Crystal & Space group & System & Theory & Remark & Result & observed \\
\hline
PtSeO$_4$ & Cmcm & - & hybrid DFT (HSE06) & - & calculated E$_g$ 1.6 eV & - \\
Pb$_7$Bi$_3$O$_2$ & I4/mmm & - & DFT (PBEsol) & without LO-TO splitting & ω$_{max}$(Γ) 233 cm^-1 & - \\
ScIn$_2$SiTe$_2$ & C2/c & at p = 1 GPa & DFT (r2SCAN) & - & mean density of states in a window of roughly ±0.4 eV centred on E$_F$ 0.276 states/eV per atom & - \\
Sr2Pb2Mg2P2BiSb & Cm & - & DFT (PBEsol) & - & mass density 6.045 g cm⁻³; mean nearest-neighbor separation 2.797 angstrom; lattice parameter along the a axis 16.25 angstrom; b lattice parameter 4.427 angstrom; unit-cell parameter c 7.875 angstrom; conventional unit cell angle β 90.01 degrees & - \\
LaCsSeTe & R3m & - & DFT (PBEsol) & - & Voigt–Reuss–Hill shear modulus 16.61 GPa; Hill-averaged Young's modulus 42.15 GPa; elastic stiffness constant C$_{11}$ 53.62 GPa; elastic stiffness constant C$_{12}$ 16.93 GPa; elastic stiffness constant C$_{13}$ 20.26 GPa & - \\
Ta$_3$NbFe$_4$Co$_4$Ga$_4$ & P$\bar{4}$3m & +3% equibiaxial strain in (111) & DFT (PBEsol) & - & lattice parameter along the a axis 5.940 angstrom; mass density 10.90 g cm⁻³; mean nearest-neighbor separation 2.481 angstrom; shortest Ga nearest-neighbour distance 2.474 angstrom; d$_{max}$ from Ga to its first coordination shell 2.608 angstrom; out-of-plane strain ε$_⊥$ for the (111) orientation -1.994 % & - \\
MgHfZn & P4/nmm & - & PBEsol+SOC & - & mean density of states in a window of roughly ±0.2 eV centred on E$_F$ 0.568 states/eV per atom & - \\
Cs$_2$FeF$_6$ & P$\bar{3}$m1 & magnetic moments reversed on every other (10$\bar{1}$1) plane & hybrid DFT (HSE06) & - & magnetic moment 0.0 μB/atom & - \\
WS$_2$ & P$\bar{6}$m2 & -0.75% equibiaxial strain in (0001) & GFN1-xTB (tight binding) & doubtful: it relaxed to a cell whose proportions differ from the given one's by over 8% & atomic volume 17 A^3/atom & unstrained WS2 (R3m): volume = 17.74 Å³/atom (diffraction) \\
HgPbSTe & R3m & - & SevenNet-0 (machine-learned potential) & - & wavenumber of the lowest-lying optical phonon at the Brillouin zone centre (negative if imaginary) 12.88 cm^-1 & - \\
Ru$_5$RhPt$_2$ & P3m1 & - & optB88-vdW & doubtful: it includes the strain energy of another functional's geometry & ΔH$_f$ 0.0 eV per atom & - \\
RbZn$_2$Br$_5$ & C2 & fixed RbZn$_2$I$_5$ cell & hybrid DFT (HSE06) & - & average electron effective mass 0.45 m_e & - \\
Cu$_2$InO$_4$ & I4$_1$/a & - & DFT (r2SCAN) & doubtful: the average over energy may be far from the value at the Fermi level itself, and can even change the other way & mean density of states in a window of roughly ±0.4 eV centred on E$_F$ 0.272 states/eV per atom & - \\
Mo$_2$Ru$_3$ & I4/mmm & - & MACE-MPA-0 (machine-learned potential) & - & atomic volume 15 A^3/atom & - \\
Ta$_2$WAl & P4/mmm & - & DFT (PBEsol) & - & Debye temperature Θ$_D$ from the average sound velocity 329.6 K & - \\
β-oxygen (O) & - & - & TM & doubtful & hole eff. mass (directional harmonic avg.) 4.654 m_e & - \\
AgTaO$_3$ & C2/m & - & DFT (r2SCAN) & - & atomic volume 13 A^3/atom & AgTaO3 (R3c): volume = 12.10 Å³/atom (diffraction) \\
Cu$_2$WSe$_5$ & C2/m & - & PBEsol+DMFT & - & calculated E$_g$ 0.0 eV & - \\
RhCo$_6$Pt & P4/mmm & -4.5% equibiaxial strain in (100) & MACE-MPA-0 (machine-learned potential) & - & ΔE vs. the undeformed cell 57.47 meV/atom; avg. in-plane stress (+ = tension) -18.37 GPa & - \\
Ag$_2$Sn$_3$PbAs$_6$ & P1 & - & HISS & - & atomic volume 28 A^3/atom & - \\
ErTl3 & Pm-3m & - & r²SCAN+rVV10 & not the ground state & magnetic moment 0.7 μB/atom & - \\
NaLiInSbS$_4$ & P2/m & - & PET-OMAD-S (machine-learned potential) & without LO-TO splitting & ω$_{max}$(Γ) 277 cm^-1 & - \\
NaPuCO₅ & P6₃/mmc, hexagonal & - & hybrid DFT (HSE06) & - & calculated E$_g$ 4.4 eV & - \\
La$_2$Fe$_2$O$_3$S$_2$ & I4/mmm & +2.4% axial strain in the [110] direction & PET-OMat-S (machine-learned potential) & - & ΔE vs. the undeformed cell 4.481 meV/atom; uniaxial stress (tension positive) 3.590 GPa & - \\